Calculated properties

LDA predicts that Cu has a density of states within about 0.2 eV of the Fermi level of 0.296 states/eV per atom and a mean Fermi velocity of 10.98 10⁵ m/s.
PBE gives HfTa3C4 in Pm-3m, No. 221 (2.5 GPa) (remark: doubtful) a density of states within about 0.2 eV of the Fermi level of 0.284 states/eV per atom.
PBE predicts that a sheet of Ga3TeS2 (+0.75% in-plane uniaxial strain perpendicular to the shortest lattice vector) has a lattice constant a of 3.812 Å, a lattice constant b of 19.81 Å, a mean distance to the nearest neighbour of 2.431 Å, a height between the outermost atoms of 5.353 Å, a shortest distance from S to its first shell of neighbours of 2.374 Å and a longest distance from S to its first shell of neighbours of 2.411 Å.
PET-OMat-S (machine-learned potential) gives AlIn in P4/mmm (remark: doubtful: it relaxed to a cell whose proportions differ from the given one's by over 8%) an elastic constant C44 of 2.23 GPa, a Poisson's ratio (Hill average) of 0.451, a longitudinal speed of sound in a polycrystal of 3.186 km/s, a transverse speed of sound in a polycrystal of 0.949 km/s and an elastic Debye temperature of 114.8 K.
RPBE gives a sheet of ZrSnSe4 a work function of 5.72 eV.
PBEsol gives ilmenite CdSnO3 in R-3 (+2.4% uniaxial strain along [0001]) an energy relative to the unstrained cell of 2.753 meV/atom and a uniaxial stress, positive in tension of 3.059 GPa.
PET-MAD-S 1.6 (machine-learned potential) gives NaYF4 in R-3m, No. 166 (under uniaxial strain of +1% in the [0001] direction) a volume of 13.9 Å³/atom.
r²SCAN gives Li2Cu2WS4 in I-42m, No. 121 a density of states within about 0.2 eV of the Fermi level of 0.795 states/eV per atom.
PBE predicts that MgNb2O6 in P-42_1m, No. 113 (under uniaxial strain of +1.5% in the [110] direction) has an energy relative to the unstrained cell of 2.450 meV/atom and a uniaxial stress, positive in tension of 4.737 GPa.
PBE gives BiCuSeO in P4/nmm, No. 129 (under uniaxial strain of -1.6% in the [100] direction) a volume of 17.7 Å³/atom.
PBE+rVV10L gives a sheet of BiSbTe3 (in-plane εxx = εyy = +3.2%) a calculated smallest direct gap of 0.976 eV.
In the lab, TiHfO4 (Pbcn) shows a density of 7.21 g/cm³. PBEsol predicts that TiHfO4 in Cmmm, No. 65 has a density of 7.087 g/cm³, a mean distance to the nearest neighbour of 1.982 Å, a lattice constant a of 6.616 Å, a lattice constant b of 6.665 Å, a lattice constant c of 3.086 Å and a mean distance from the Hf site to its 6 nearest neighbours of 2.062 Å.
PBE0 gives RbGeBrI2 in Cm, No. 8 a calculated band gap of 2.04 eV.
As measured, unstrained TiO2 (P42/mnm) has a volume of 10.40 Å³/atom (diffraction). GFN1-xTB (tight binding) gives TiO2-II (-1% (100) biaxial strain) a volume of 9.0 Å³/atom.
PET-OMat-S (machine-learned potential) gives Au2In3Sb in R3m (+1% biaxial strain in the (0001) plane) a volume of 25.5 Å³/atom.
SevenNet-0+D3(BJ) (machine-learned potential) gives LiLaO2 in R-3m, No. 166 a volume of 13.8 Å³/atom.